With SevenNet-l3i5 (machine-learned potential), we obtain for hexagonal Ti3Se4 in P6_3/m a cell volume per atom of 21.8 Å^3/atom.
With GGA-PBE, we obtain for face-centered cubic Co a cell volume per atom of 10.8 Å^3/atom. In experiments on Co (Fm-3m), the volume is 11.13 Å³/atom (diffraction).
Calculations on In2AlP2As in I-4m2 with PET-OMat-S (machine-learned potential) yield a cell volume per atom of 25.3 Å^3/atom.
Calculations on BeCdHgSe3 in P3m1 with GGA-PBEsol yield a cell volume per atom of 24.3 Å^3/atom.